Task: estimate the DFT (PBEsol) result for ZnInAlO4 (11-20) (#160) (film 4.9 angstroms in thickness).
Answer: E_vac − E_VBM 5.66 eV

Task: estimate the HSE06 hybrid DFT result for Mg2SnZnO4 (#65).
Answer: calculated E_gap 0.67 eV

Q: What does DFT (PBEsol) give for the (111) surface of VIr3 (Pm-3m) (4.4 Å film)?
A: The E_vac − EF is 5.14 eV.

Q: What does WC give for FeCoNi (100) (#107) (film 6.1 angstroms in thickness)?
A: The N(E) within ~0.2 eV of EF is 0.983 states/eV per atom, the spin polarisation in the vicinity of the Fermi level is -67.11 % and the largest atomic spin magnetic moment is 3.006 Bohr magnetons.

Task: estimate the DFT (PBEsol) result for rock-salt YN (001) (film 7.3 angstroms in thickness).
Answer: conduction band minimum below the vacuum level 3.00 eV

Task: estimate the PBE0@PBE result for ordered Ga0.5Al0.5As (#26).
Answer: calculated E_gap 2.41 eV

Q: What does HSE06 hybrid DFT give for BiSc2SbSe2Te4 (#6)?
A: The calculated E_gap is 0.90 eV.

Task: estimate the DFT (PBEsol) result for Hf2TaC3 (100) (#12) (film 6.8 angstroms in thickness) (remark: doubtful: the k-mesh, or the interpolation on it, may be too coarse).
Answer: N(E) within ~0.2 eV of EF 0.242 states/eV per atom

Task: estimate the DFT (PBE) result for ordered AlAs0.75Sb0.25 (11-20) (#160) (film 6.2 angstroms in thickness).
Answer: mean nearest-neighbor separation 2.495 angstrom, slab thickness d between the centres of the outermost atoms 5.015 angstrom and shortest interatomic distance d_min 2.448 angstrom

Experimentally, the (110) surface of ZnTe (F-43m) has an ionisation energy of 5.75 eV ((110) face).
Q: What does HSE06@PBE give for the (110) surface of ZnTe (F-43m) (15.0 Å film)?
A: The E_vac − E_VBM is 5.61 eV.

Task: estimate the r2SCAN meta-GGA result for Cd2Hg3ZnTe6 (#156).
Answer: unit-cell parameter a 4.591 angstrom and c lattice constant 22.53 angstrom

Task: estimate the PET-OMat-S (machine-learned potential) result for KLaAl8 (#12).
Answer: bulk modulus B0 56 GPa

Experiment gives GeS (orthorhombic (GeS-type, Pnma)) an ionisation energy of 5.7 eV (photoemission).
Task: estimate the vdW-DF-cx result for a sheet of orthorhombic GeS (Pnma) (1 layer).
Answer: E_vac − E_VBM 5.11 eV

Q: What does PBE+SOC give for HfMoN2 (#187)?
A: The N(E) within ~0.4 eV of EF is 0.553 states/eV per atom.

Q: What does DFT (PBEsol) give for WCrSi4 (110) (#12) (film 11.6 angstroms in thickness) (remark: doubtful)?
A: The mean nearest-neighbor separation is 2.470 angstrom, the slab thickness d between the centres of the outermost atoms is 10.49 angstrom and the shortest interatomic distance d_min is 2.426 angstrom.

Q: What does DFT (PBEsol) give for ordered Sn0.0625Ge0.0625Si0.875 (#8)?
A: The ΔEf is 0.04 eV atom⁻¹.

Task: estimate the AM05 result for Sb substituting for Te (site 2 of 5) in In7Te10 (R32) (1 in 20) (remark: doubtful: it includes the strain energy of another functional's geometry).
Answer: ΔE_sub 0.73 eV

Q: What does DFT (PBE) give for InAl2P3 (11-20) (#156) (film 8.0 angstroms in thickness)?
A: The specific surface energy is 0.72 J/m^2.

Q: What does DFT (PBE) give for the neutral point defect Pb_Nb in BaPbNb2O6 (#225) (vs. pure elements, 30 atoms/cell) (remark: doubtful: it includes the strain energy of another functional's geometry)?
A: The ΔEf is 5.10 eV.

Task: estimate the DFT (PBEsol) result for Bi2TaSbO8 (#71) (remark: doubtful: it includes the strain energy of another functional's geometry).
Answer: ΔEf -1.69 eV atom⁻¹

Q: What does r2SCAN+D3(BJ)-ATM give for CsKPtCl3Br3 (11-20) (#160) (film 15.0 angstroms in thickness)?
A: The E_vac − E_VBM is 6.97 eV.

Task: estimate the HSE06 hybrid DFT result for an atomically thin sheet of ordered SnS0.5Se1.5 (#164) (1L).
Answer: calculated smallest direct gap 1.480 eV

Task: estimate the MACE-MPA-0 (machine-learned potential) result for Ga3Sc2AlP6 (#157).
Answer: VRH shear modulus G 24.98 GPa, VRH-averaged elastic modulus E 66.99 GPa, single-crystal elastic constant C11 103.2 GPa, single-crystal elastic constant C12 46.44 GPa, single-crystal elastic constant C13 56.22 GPa and single-crystal elastic constant C33 108.4 GPa

Q: What does DFT (PBEsol) give for Sb substituting for Mg in KMgScN2 (P-4m2) (1 in 8) (remark: doubtful)?
A: The net spin magnetisation per cell is 0.110 Bohr magnetons and the largest atomic spin magnetic moment is 0.002 Bohr magnetons.

Q: What does WC give for the point defect Ta_Mo in a sheet of MoS2 (1/12 substitution) (remark: doubtful)?
A: The net spin magnetisation per cell is 0.161 Bohr magnetons and the largest atomic spin magnetic moment is 0.013 Bohr magnetons.

Q: What does DFT (PBE) give for HfTaTiVSi8 (Cm) (remark: doubtful: it includes the strain energy of another functional's geometry)?
A: The ΔEf is -0.41 eV atom⁻¹.

Task: estimate the DFT (PBEsol) result for GaAlBiAs (I212121).
Answer: volumetric mass density 5.851 g cm⁻³, mean nearest-neighbor separation 2.541 angstrom, unit-cell parameter a 6.014 angstrom, cell parameter along the b axis 6.023 angstrom, c lattice constant 11.93 angstrom and average distance d_avg from Bi to the 4 nearest atoms 2.722 angstrom

Q: What does r2SCAN meta-GGA give for ordered Hf0.5Ti0.5O2 (010) (#18) (film 7.6 angstroms in thickness)?
A: The conduction band minimum below the vacuum level is 3.80 eV.

Q: What does PET-OMat-S (machine-learned potential) give for the point defect Br_Cl in HCdOCl (#186) (1/8 substitution)?
A: The ΔE_sub is 0.51 eV.

Task: estimate the r2SCAN meta-GGA result for zinc-blende Sn0.5Ge0.5 (110) (10.8 Å slab, dangling bonds saturated with H).
Answer: conduction band minimum below the vacuum level 3.77 eV

Task: estimate the HSE06 hybrid DFT result for the neutral point defect V_Ga in InGaS3 (#161) (40-atom supercell) (remark: doubtful).
Answer: net spin magnetisation per cell 3 Bohr magnetons

Q: What does r2SCAN meta-GGA give for the (11-20) surface of CoCuSn2 (P-3m1) (4.0 Å film) (remark: doubtful: it includes the strain energy of another functional's geometry)?
A: The specific surface energy is 1.15 J/m^2.